Computed values

Al1 C1 Ru1 (P2₁/m) by r²SCAN -> mean atomic volume 12.2 Å³/atom
Ga5 Os1 U1 (P4/mmm), (100) in-plane biaxial strain of +3% by CHGNet 0.3.0 (machine-learned potential) -> mean atomic volume 18.7 Å³/atom
C₇H₁₁NO₄ (P2₁), at p = 1 GPa by rVV10 -> mean atomic volume 7.5 Å³/atom [lab value: C7H11NO4 (P21) at ambient pressure: volume 8.09 Å³/atom (100 K, diffraction)]
antiperovskite Ca₃SnO, (110) in-plane biaxial strain of +0.75% by WC -> mean atomic volume 22.2 Å³/atom [lab value: unstrained Ca3SnO (Pm-3m): volume 22.59 Å³/atom (diffraction)]
Al3 Co1 Ti4 (Cm), (001) in-plane biaxial strain of -1% by r²SCAN -> mean atomic volume 15.2 Å³/atom
Al3 As3 Ga4 Sb4 (Imm2) by GGA-PBEsol -> mean atomic volume 26.2 Å³/atom
Bi4 Li1 O14 Sb3 (C2/c) by GGA-PBEsol -> mean atomic volume 13.4 Å³/atom
Ga1 N2 Ni1 Ti4 (P6̄m2) by r²SCAN -> mean atomic volume 12.4 Å³/atom
Cd5 Mg1 O6 (P31m) by GGA-PBEsol -> mean atomic volume 15.3 Å³/atom
Cu4 Mg1 Ta1 (F4̄3m), (001) in-plane biaxial strain of -0.75% by PET-MAD-S 1.6 (machine-learned potential) -> mean atomic volume 13.4 Å³/atom
Ba1 Nd2 O4 (Cmcm) by MACE-MPA-0 (machine-learned potential) -> mean atomic volume 18.0 Å³/atom
Cd1 I3 Li1 (C2/m), uniaxial [100] strain of +0.8% by rev-vdW-DF2 -> mean atomic volume 37.4 Å³/atom